Computed values

r2SCAN+D3 predicts that Cu2SiSe3 in Cc has a volume of 20.3 Å³/atom. r2SCAN+U predicts that Cr1 Ga1 O5 Sr2 in #46 has a volume of 13.2 Å³/atom. r2SCAN+U gives Sr2CrMoO6 in I4/m a volume of 12.1 Å³/atom. r2SCAN+rVV10 gives K4 Pt1 Se5 in #51 (spin-restricted) a volume of 27.5 Å³/atom. hybrid DFT (HSE06) gives La2PdPtBi2 in P3m1 a volume of 26.1 Å³/atom. DFT (r2SCAN) predicts that CuZn2AlTe4 in Pmn21 has a volume of 28.0 Å³/atom. hybrid DFT (HSE06) gives Au1 Br6 Cs2 Lu1 in #225 a volume of 35.6 Å³/atom. DFT (r2SCAN) gives olivine-type LiScGeO$_{4}$ a volume of 11.3 Å³/atom. r2SCAN+rVV10 gives F1 O2 Os1 in #5 a volume of 11.2 Å³/atom. DFT (r2SCAN) gives ordered W$_{0.5}$Mo$_{0.5}$Si$_{2}$ in #66 a volume of 13.3 Å³/atom. DFT (r2SCAN) gives CaBe(CO3)F2 in Pm (no spin) a volume of 11.4 Å³/atom. DFT (r2SCAN) gives Al1 Os2 Zr1 in #225 a volume of 15.6 Å³/atom. r2SCAN+rVV10 gives Br1 C1 Cl1 Sc2 in #156 a volume of 19.0 Å³/atom. DFT (r2SCAN) gives Bi3 Pb3 Zr10 in #189 a volume of 23.7 Å³/atom. r2SCAN+rVV10 predicts that Br6 Lu1 Na1 Rb2 in #87 has a volume of 33.0 Å³/atom. DFT (r2SCAN) predicts that Al1 O4 P1 in #111 has a volume of 11.8 Å³/atom. In experiments on Al1 O4 P1 (P3121), the volume is 12.86 Å³/atom (diffraction). r2SCAN+rVV10 gives Al2 S5 Zn2 in #166 a volume of 19.1 Å³/atom. r2SCAN+rVV10 gives Ca2 La1 P1 Te2 in #164 a volume of 30.5 Å³/atom. DFT (r2SCAN) predicts that Na2PdAs2 in P21/c has a volume of 20.1 Å³/atom. DFT (r2SCAN) gives Mg2 Mn1 N2 in #139 a volume of 11.8 Å³/atom. r2SCAN+rVV10 gives Ag1 Cs1 O1 in #63 a volume of 25.2 Å³/atom. Measurements on Ag1 Cs1 O1 (I4/m) find a volume of 27.01 Å³/atom (diffraction). DFT (r2SCAN) predicts that Cs1 Cu1 F3 in #140 has a volume of 16.3 Å³/atom. hybrid DFT (HSE06) predicts that F5 H3 Na2 in #38 has a volume of 11.8 Å³/atom. DFT (r2SCAN) predicts that D019 Ti$_{3}$Al has a volume of 16.6 Å³/atom. As measured, it has a volume of 16.72 Å³/atom (300 K, diffraction). hybrid DFT (HSE06) predicts that KTl3F6 in R3 has a volume of 20.9 Å³/atom. DFT (PBE) gives As1 Co1 Mn1 Ni1 in #129 a volume of 12.4 Å³/atom. r2SCAN+rVV10 predicts that N1 P1 S1 in #9 has a volume of 16.6 Å³/atom. DFT (r2SCAN) gives Ag1 F6 Li1 Zn2 in #71 a volume of 11.5 Å³/atom. DFT (r2SCAN) gives Ba1 Li1 Na3 in #107 a volume of 41.8 Å³/atom. r2SCAN+U predicts that Ca3 Fe9 O16 in #8 has a volume of 11.9 Å³/atom. r2SCAN+rVV10 gives ordered LiSr$_{0.5}$Ca$_{0.5}$H$_{3}$ in #225 a volume of 10.1 Å³/atom. r2SCAN+U predicts that Co2 Mg4 O8 Si1 in #139 has a volume of 9.7 Å³/atom.